Computed values

Crystal	Space group	System	Theory	Remark	Result	observed
rock-salt indium monotelluride	-	-	r2SCAN+SOC	-	computed band gap 0.00 eV	InTe (I4/mcm): band gap 0.22 eV (polycrystal, optical absorption)
PbSnTe2	P4/mmm	(110) surface, 9.7 Å film	HSE06@PBE	-	computed smallest direct gap 0.696 eV	-
cubic InN (indium nitride)	F-43m, #216	(110) facet, film thickness 14.3 Å	rSCAN	doubtful: it includes the strain energy of another functional's geometry	surface energy 1.49 J/m²	-
B2 cobalt aluminide	Pm-3m, #221	-	PBEsol	-	density of states within about 0.2 eV of the Fermi level 0.402 states/eV per atom	-
B2 MgAu	-	-	PBE	-	density of states within about 0.4 eV of the Fermi level 0.287 states/eV per atom	-
rhombohedral Y₂O₃ (yttria)	R-3c, #167	-	PBEsol	-	computed band gap 4.40 eV	Y2O3 (bixbyite, Ia-3): band gap 5.5 eV
orthorhombic C (carbon)	Fmmm, #69	sheet, 2 monolayers	rev-vdW-DF2	-	cleavage energy 0.38 J/m²	-
3R-WS2	R3m	sheet, 4 layers	HSE06@PBE	doubtful	electron affinity 3.58 eV	-
monoclinic Sn₄Cu₈Ag₃Au	Cm, #8	Cd at the Ag position (Cd_Ag) (next to 1 Ag, 7 Cu and 4 Sn), substitution level 1/6	PBE	-	substitution energy 0.27 eV	-
trigonal Ga₃P₂As	P3m1, #156	(11-20) facet, film thickness 5.8 Å	PBEsol	-	electron affinity 5.01 eV	-
CdHg3SeTe3	Cm	-	PET-OMat-S+D3(BJ) (machine-learned potential)	-	volume 33.5 Å³ per atom	-
hexagonal Fe₂Se₃O₉	P6₃/m, #176	neutral H interstitial (Hᵢ), 28 atoms per supercell	WC	not the ground state	computed widest gap near the Fermi level 0.246 eV; computed gap between filled and empty levels 0.000 eV	-
Ga2AlBAs4	Pm	-	GFN1-xTB (tight binding)	-	shear modulus (Hill average) 36.00 GPa; Young's modulus (Hill average) 92.74 GPa; highest zone-centre vibration of the computed cell 543.4 cm⁻¹	-
InGaAl2Sb4	Pmm2	neutral H interstitial, 32-atom cell, from the pure elements	MACE-MPA-0+D3(BJ) (machine-learned potential)	-	defect formation energy 0.89 eV	-
LaSbTe	P4/nmm	(100) surface, 8.7 Å film	LDA	doubtful: it includes the strain energy of another functional's geometry	surface energy 0.88 J/m²	-
orthorhombic In₃PAs₂	Imm2, #44	(100) facet, film thickness 6.4 Å	PET-OMAD-S (machine-learned potential)	-	surface energy 0.60 J/m²	-
Hf₃S₂Se₂Te₂	-	neutral Te monovacancy (V_Te) in a sheet, 27 atoms per supercell	RPBE	doubtful	work function 4.49 eV	-
rhombohedral AlScLuYO₆	R3, #146	-	MACE-MPA-0 (machine-learned potential)	-	shear modulus (Hill average) 77.56 GPa; Young's modulus (Hill average) 200.5 GPa; elastic constant C11 300.1 GPa; elastic constant C12 138.8 GPa; elastic constant C13 99.40 GPa; elastic constant C33 209.3 GPa	-
rhombohedral WVCN	R3m, #160	(11-20) facet, film thickness 6.1 Å	PBE	-	mean distance to the nearest neighbour 1.949 Å; distance between the film's outermost nuclei 4.666 Å; shortest distance between two atoms 1.902 Å	-
monoclinic SnGe₂	C2/m, #12	(100) facet, H-passivated thin film, t = 18.9 Å	PBE+D3(BJ)	doubtful: it includes the strain energy of another functional's geometry	surface energy relative to the bulk and H2 molecules 0.630 J/m²	-
rhombohedral Ge₅Si₉	R3m, #160	Sn at the Ge position (Sn_Ge) (site 4 of 5), substitution level 1/15	PBEsol	-	substitution energy 0.51 eV	-
Ga2AlN3	Imm2	(010) surface, 9.5 Å film	PBE+D3(BJ)	doubtful: it includes the strain energy of another functional's geometry	surface energy 2.30 J/m²	-
tetragonal CrTiN₂	P4/mmm, #123	(110) facet, film thickness 8.3 Å	r2SCAN	-	density of states within about 0.2 eV of the Fermi level 0.278 states/eV per atom; spin polarisation near the Fermi level 5.29 %; largest spin moment on one atom 2.869 μB	-
Pt3S2Se4	C2/m	(010) surface, 22.2 Å film	LDA	-	work function 5.36 eV	-